First-principles data

DFT (PBEsol) predicts that Cd2CrGe2 (space group Imm2) has a net spin moment of 0.72 μB per atom.
rev-vdW-DF2 predicts that TiReS4 (space group P-6m2) (1.5 GPa) has a net spin moment of 0.06 μB per atom.
DFT (r2SCAN) gives CaMn3O7 (space group R-3) a net spin moment of 0.82 μB per atom.
PBE+rVV10L predicts that MnCo (space group P4/mmm) (on the lattice of MnPd) has a net spin moment of 0.56 μB per atom.
DFT (PBEsol) predicts that MnSiO3 (manganese(II) metasilicate) (space group R-3) (at the lattice parameters of MnGeO3) has a net spin moment of 0.00 μB per atom.
BLYP predicts that Mn2PtNi5 (space group P4/mmm) has a net spin moment of 1.19 μB per atom.
DFT (PBE) gives CoAu2InSn (space group P3m1) a net spin moment of 0.31 μB per atom.
In the lab, Fe0.5Ni0.5 (alloy, Fm-3m) shows a saturation moment per atom of 1.65 μB (magnetisation). DFT (PBE) predicts that NiFe (space group Pmmn) has a net spin moment of 1.58 μB per atom.
revTPSS gives Pb2ZrRuO6 (space group Fm-3m) (8 GPa) a net spin moment of 0.20 μB per atom.
In experiments on unstrained CoFe2O4 (spinel, Fd-3m), the saturation moment per atom is 0.529 μB. DFT (PBEsol) gives CoFe2O4 (cobalt ferrite) (space group Fd-3m) (biaxial ε∥ = +1%, (001) plane) a net spin moment of 0.71 μB per atom.
vdW-DF2 gives CoCrGe2 (space group P21) (-3% uniaxial strain along [001], other dimensions held) a net spin moment of 0.23 μB per atom.
MS2 predicts that NaCrO2 (sodium chromium oxide) (space group C2/m) (4.5 GPa) has a net spin moment of 0.00 μB per atom.
SCAN gives Mn2ZnS3 (space group Immm) (remark: not the ground state) a net spin moment of 1.65 μB per atom.
PBE+U gives MnNi4Zn3O8 (space group C2/m) a net spin moment of 0.31 μB per atom.
DFT (LDA) predicts that Nd2CuO4 (space group I4/mmm) (+1.5% biaxial strain in the (001) plane) has a net spin moment of 0.79 μB per atom.
DFT (PBE) gives YCr5Fe7 (space group Imm2) (+2% biaxial strain in the (001) plane) (remark: doubtful) a net spin moment of 0.64 μB per atom.
PBE+U predicts that NaCoSi2O6 (space group C2/c) has a net spin moment of 0.00 μB per atom.
DFT (PBEsol) predicts that Na4Cr4PAs3 (space group Pmm2) (+1.6% axial strain in the [001] direction) has a net spin moment of 0.74 μB per atom.
DFT (PBE) gives SrFePt (space group Imma) (-2.4% axial strain in the [100] direction) a net spin moment of 0.89 μB per atom.
DFT (PBEsol) predicts that MgNd2Cu2 (space group P4/mbm) (biaxial ε∥ = -2.4%, (001) plane) has a net spin moment of 1.51 μB per atom.
Experimentally, FeCo (Pm-3m) has a net moment of 2.42 μB/atom (at room temperature, by vibrating sample magnetometry, on an annealed powder). DFT (LDA) predicts that B2 FeCo has a net spin moment of 2.21 μB per atom.
PBE+U gives KSr2V3O10 (space group P4/mmm) a net spin moment of 0.00 μB per atom.
DFT (PBE) predicts that YCo3Pd2 (space group P6_322) has a net spin moment of 0.80 μB per atom.
DFT (PBEsol) predicts that PbBiFeTiO6 (space group Imm2) ((100) in-plane biaxial strain of -1.5%, no out-of-plane cell relaxation) has a net spin moment of 0.50 μB per atom.